{"compound": "rhombohedral PbInCo₃S₂", "space_group": "R3̄m, #166", "method": "PET-OMat-S (machine-learned potential)", "G_VRH [GPa]": 47.65, "Young's modulus E in the Hill approximation [GPa]": 119.2, "second-order elastic constant C11 [GPa]": 140.4, "second-order elastic constant C12 [GPa]": 46.64, "second-order elastic constant C13 [GPa]": 44.55, "second-order elastic constant C33 [GPa]": 168.5}
{"compound": "hexagonal ReTiSe₄", "space_group": "P6̄m2, #187", "method": "DFT-PBE", "remark": "doubtful: it includes the strain energy of another functional's geometry", "ΔEf [eV/atom]": -0.55}
{"compound": "rhombohedral AlInPAs", "space_group": "R3m, #160", "system": "+2% biaxial strain in (101̄0), no Poisson relaxation", "method": "HSE06@PBE", "calculated Eg^dir [eV]": 1.147}
{"compound": "Al4PAs3", "space_group": "Amm2", "method": "r2SCAN+rVV10", "electron effective mass [m₀]": 0.30}
{"compound": "CdBiS2Cl", "space_group": "Pnma", "system": "-2% biaxial strain in the (100) plane", "method": "PET-OMat-S (machine-learned potential)", "E_strain [meV atom⁻¹]": 3.027, "average in-plane normal stress (+ tensile, − compressive) [GPa]": -1.024}
{"compound": "monoclinic Li₆Na₃K₃As₄", "space_group": "Cm, #8", "method": "PET-OMat-S (machine-learned potential)", "remark": "without LO-TO splitting", "highest phonon wavenumber at q = 0 (without LO–TO splitting) [1/cm]": 526}
{"compound": "rhombohedral W₃MnRb₂O₁₂", "space_group": "R3̄m, #166", "method": "PBE+U", "highest spin moment of any atom [Bohr magnetons]": 3.000}
{"compound": "orthorhombic WB₄", "space_group": "Immm, #71", "system": "at the lattice parameters of CrB₄", "method": "DFT-PBEsol", "lowest ω_opt(Γ) (< 0 if imaginary) [1/cm]": 413.3}
{"compound": "tetragonal LaCa₂CP", "space_group": "P4mm, #99", "system": "at p = 4 GPa", "method": "PBEsol+SOC", "density of electronic states g(E) within roughly 0.2 eV on either side of the Fermi level [states/eV per atom]": 0.290}
{"compound": "antiperovskite SnCa₃O", "system": "+1.5% (001) biaxial strain", "method": "optB86b-vdW", "volume [Å^3/atom]": 22.5, "experiment": "unstrained SnCa3O (Pm-3m): volume = 22.59 Å³/atom (diffraction)"}
{"compound": "trigonal SnZrHfO₆", "space_group": "P3m1, #156", "system": "at p = 10 GPa", "method": "DFT-PBE", "relative volume change [%]": -4.080}
{"compound": "monoclinic H₄MnO₂Br₂", "space_group": "C2/m, #12", "system": "+3% uniaxial strain parallel to [010]", "method": "LDA+U", "remark": "not the ground state", "highest spin moment of any atom [Bohr magnetons]": 4.490}
{"compound": "orthorhombic NiKRbF₅", "space_group": "Cmcm, #63", "method": "DFT-r2SCAN", "net spin moment [μB per atom]": 0.12}
{"compound": "Hf3ZrCN3", "space_group": "Pmm2", "system": "-3% biaxial strain in the (001) plane, other dimensions held", "method": "DFT-PBE", "density of electronic states g(E) within roughly 0.2 eV on either side of the Fermi level [states/eV per atom]": 0.264, "E_strain [meV atom⁻¹]": 45.57, "average in-plane normal stress (+ tensile, − compressive) [GPa]": -21.83}
{"compound": "trigonal ordered In₀.₂₅Al₀.₇₅N", "space_group": "P3m1, #156", "system": "at p = 15 GPa", "method": "GLLB-SC", "electron effective mass [m₀]": 0.36}
{"compound": "monoclinic HfTaSe₄", "space_group": "P2/m, #10", "system": "shear strain of +2.25% between the [010] and [001] directions", "method": "PBE+D3(BJ)", "average nearest-neighbor distance ⟨dNN⟩ [angstrom]": 2.610, "minimum distance from Se to its nearest neighbors [angstrom]": 2.604, "distance from selenium to the furthest atom in its first coordination sphere [angstrom]": 2.661}